We ran PBEsol on Ba2O6PbTi [Fm-3m] ((001) in-plane biaxial strain of +1%) (remark: doubtful) and found that its mean electron mass is 0.37 electron masses.

We ran HISS on Au3Pd7 [C2/m] and found that its volume is 15.7 Å³ per atom.

When Co2Cr2Nb3V [Cmmm] is calculated with r2SCAN, the energy of formation is 0.06 eV per atom.

When V2O5 (vanadium pentoxide) [P-1] is calculated with rVV10, the volume is 13.2 Å³ per atom. Measurements on V2O5 (Pmmn) find a volume of 12.80 Å³/atom (292 K, diffraction).

When CMoSi2WY2 [Cm] (+2% [001] uniaxial strain) is calculated with SOGGA11, the volume is 18.2 Å³ per atom.

When MnMo2S2Se4 [P3m1] is calculated with rVV10 (remark: not the ground state; doubtful), the density of states within about 0.2 eV of the Fermi level is 0.349 states/eV per atom, the spin polarisation near the Fermi level is 39.38 % and the largest spin moment on one atom is 1.567 μB.

We ran SCAN+rVV10 on CoAg4Cu3 [P3m1] (+1.5% biaxial strain in the (10-10) plane) and found that its net moment is 0.22 μB per atom.

When Mg2N4VZr [P2/m] is calculated with SevenNet-0 (machine-learned potential), the energy of formation is -1.13 eV per atom.

When cubic TiS2 [Fd-3m] (-2% biaxial strain in the (110) plane) is calculated with r2SCAN-L, the energy relative to the unstrained cell is 6.519 meV/atom and the mean in-plane stress, positive in tension is -2.473 GPa.

We ran r2SCAN0 on ordered In0.2Al0.8P0.2Sb0.8 [I-4] and found that its theoretical band gap is 2.55 eV.

We ran PBEsol on Al2TeO6 [P-31m] and found that its theoretical smallest direct gap is 1.534 eV.

We ran rVV10 on SbSe2 [C2/m] (-1% biaxial strain in the (001) plane) and found that its hole mass (harmonic mean over directions) is 0.216 m_e, its energy relative to the unstrained cell is 1.558 meV/atom and its mean in-plane stress, positive in tension is -0.848 GPa.

When AgCr4HgSe8 [F-43m] (parallel magnetic moments) is calculated with WC, the largest spin moment on one atom is 3.111 μB.

When Ga2SeSi [Pmm2] is calculated with HSE06, the theoretical band gap is 1.01 eV.

We ran r2SCAN+D3(BJ) on VNbO5 [P4/nmm] and found that its onset of strong absorption (10 per μm) is 2.838 eV, its reflectance at 589 nm is 20.63 %, its refractive index at 589 nm is 2.664, its extinction coefficient at 589 nm is 0.014, its refractive index at 193 nm is 2.028 and its extinction coefficient at 193 nm is 1.228.

When CS2 (carbon disulfide) [P42/mnm] ((001) in-plane biaxial strain of +0.75%) is calculated with HSE06+D3, the theoretical smallest direct gap is 4.101 eV.